Simulation summary

r2SCAN gives the Er₂Pt(010) surface (space group Pnma, No. 62) a surface energy γ of 1.21 J/m².
PET-MAD (on structures that it relaxed, not DFT) gives the (110) surface of ErYRh2 (space group Fm-3m) a N₂ dissociation barrier starting from the gas-phase molecule, with energies and relaxed structures from a machine-learned interatomic potential of 0.53 eV and a dissociation barrier of adsorbed N₂ (MLIP, on MLIP-relaxed structures) of 1.16 eV.
r2SCAN+rVV10 predicts that Ca₃Sn₄S₇ (space group Imm2, No. 44) has a ρ_calc of 4.11 g/cm³ and a cohesive energy per atom of 4.33 eV/atom.
r2SCAN+rVV10 gives CsNb₃Bi₂Sb₃ (space group P6₃/mmc, No. 194) a ρ_calc of 7.36 g/cm³, a cohesive energy per atom of 4.17 eV/atom and a total density of states (TDOS) at EF of 0.509 per eV per atom.
an optimally tuned hybrid (PBE-based) gives Pb(AsF₆)F₃ (space group C2/c, No. 15) a tuned fraction of short-range exact exchange of 43.3 % and a spread Ω of the Wannier function used in the optimal tuning of 0.52 Å².
PBE gives BaThIr7 (space group R-3m) a ΔHf of -0.29 eV/atom.
PBE predicts that a +1% strained surface of H–Si–O–Si(O)–CH₃ dimers has a strain and crowding energy E_strain+crowding of 0.70 eV per dimer.
r2SCAN gives DyIrGe2 (space group Immm) (remark: 4f moments left out) a magnetic moment per atom of 0.00 μ_B/atom.
r2SCAN+D4 predicts that lutetium oxyiodide (space group P4/nmm, No. 129) has a computed band gap of 3.67 eV.
r2SCAN gives Pd3Ga4 (space group R-3m) a ρ_calc of 9.01 g/cm³, an energy above the convex hull of competing phases of 53 meV per atom, a cohesive energy per atom of 3.89 eV/atom and a total density of states (TDOS) at EF of 0.38 per eV per atom.
Our DFT code (r2SCAN) gives GaSe, doped with 10^16.55 cm⁻³ Cu, grown at 900 °C with anion share 1 a decimal logarithm of the hole number density per cubic centimetre of 14.77, a decimal logarithm of the compensation charge density in cm⁻³ of 14.02, a log10 dopant solubility [cm^-3] of 18.12 and a supersaturation expressed as a chemical potential difference of -0.464 eV.
r2SCAN+rVV10 predicts that NaInBr₂ (space group R3̄m, No. 166) has a ΔHf of -1.22 eV/atom.
r2SCAN predicts that Mg₂OsH₆ (space group Fm3̄m, No. 225) has a ρ_calc of 5.55 g/cm³, an energy above the convex hull of competing phases of -122 meV per atom and a cohesive energy per atom of 3.24 eV/atom.
r2SCAN gives Na₂CdCl₄ (space group Pbam, No. 55) a ρ_calc of 3.02 g/cm³, an energy above the convex hull of competing phases of 5 meV per atom and a cohesive energy per atom of 2.99 eV/atom.
HSE06 predicts that MgTiW₃N₆ (space group P3̄1m, No. 162) has a ΔHf of -0.91 eV/atom.
PBEsol gives an isolated Cu atom in bulk Rh at a temperature of 770 °C an activation barrier for impurity exchange with a neighbouring vacancy of 0.974 eV and an effective attempt frequency of 3.14 THz.
PBEsol predicts that NdCuO₂ (space group P6₃/mmc, No. 194) (remark: without LO-TO splitting) has a highest phonon wavenumber at q = 0 (without LO–TO splitting) of 719 cm⁻¹.
RPBE predicts that the Hf₂Ge₃Sb(010) surface (space group Cmcm, No. 63) (remark: on (010), nearest to Hf and Sb) has an activation barrier Ea for dissociating gaseous H₂ on the surface, calculated with the RPBE functional of 1.22 eV, a transition-state energy ETS for dissociative adsorption of H₂ with the RPBE functional of 1.22 eV and a RPBE dissociative adsorption energy of H₂ (adjacent fragments) of 0.96 eV.
r2SCAN predicts that MnP-type iron monophosphide (space group Pnma, No. 62) (ISPIN = 1) has a ρ_calc of 6.52 g/cm³, a cohesive energy per atom of 4.40 eV/atom and a total density of states (TDOS) at EF of 0.859 per eV per atom. Experiment gives FeP (orthorhombic, Pnma) a density of 6.07 g/cm³.
PBEsol predicts that Ho₂NiPd₂Sb₂ (space group P4̄m2, No. 115) has a volume per atom of 19.4 Å3/atom.
r2SCAN gives the RaNiSi(101) surface (space group Pnma, No. 62) (ISPIN = 1) an electron work function of 1.94 eV.
VASP (PBEsol) gives silicon containing 10^20.02 boron atoms per cm³ and grown at 900 °C (remark: an upper limit) a decimal logarithm of the compensation charge density in cm⁻³ of 12.
r2SCAN gives KAgSc₂S₄ (space group R3m, No. 160) a volume per atom of 21.9 Å3/atom.
r2SCAN gives the TaCrSi(101) surface (space group Pnma, No. 62) an electron work function of 4.18 eV.
r2SCAN+rVV10 predicts that Rb₂GeSe₃ (space group C2/m, No. 12) has a volume per atom of 33.5 Å3/atom. In experiments on it, the volume is 33.99 Å³/atom (diffraction).
r2SCAN+rVV10 predicts that the Na₃TaCl₂F₆(113) surface (space group P2₁, No. 4) has a surface energy γ of 0.34 J/m².
the study of doping limits (r2SCAN, against HSE06's band edges) predicts that Cu2ZnO2 (space group I4/mmm) has a Fermi-level limit for hole doping, measured upward from the top of the valence band of -0.53 eV and a depth of the n-type pinning level below the bottom of the conduction band of 0.55 eV.
rev-vdW-DF2 gives cesium lithium tungstate (space group F4̄3m, No. 216) a ΔHf of -2.36 eV/atom.
PBEsol gives beta-Ti₆Sn₅ a magnetic moment per atom of 0.00 μ_B/atom.
PBE gives CsCl-type MgRh (space group Pm-3m) a ρ_calc of 6.94 g/cm³, an energy above the convex hull of competing phases of -75 meV per atom, a cohesive energy per atom of 4.05 eV/atom and a total density of states (TDOS) at EF of 0.56 per eV per atom.
r2SCAN+rVV10 gives Ba₂YAlPo₅ (space group Cmc2₁, No. 36) a volume per atom of 37.9 Å3/atom.
r2SCAN+rVV10 gives Na₅C₂H₃Cl₅ (space group P2/m, No. 10) a hole self-trapping energy of 0.57 eV and a self-trapped hole (STH) level above Ev of 1.34 eV.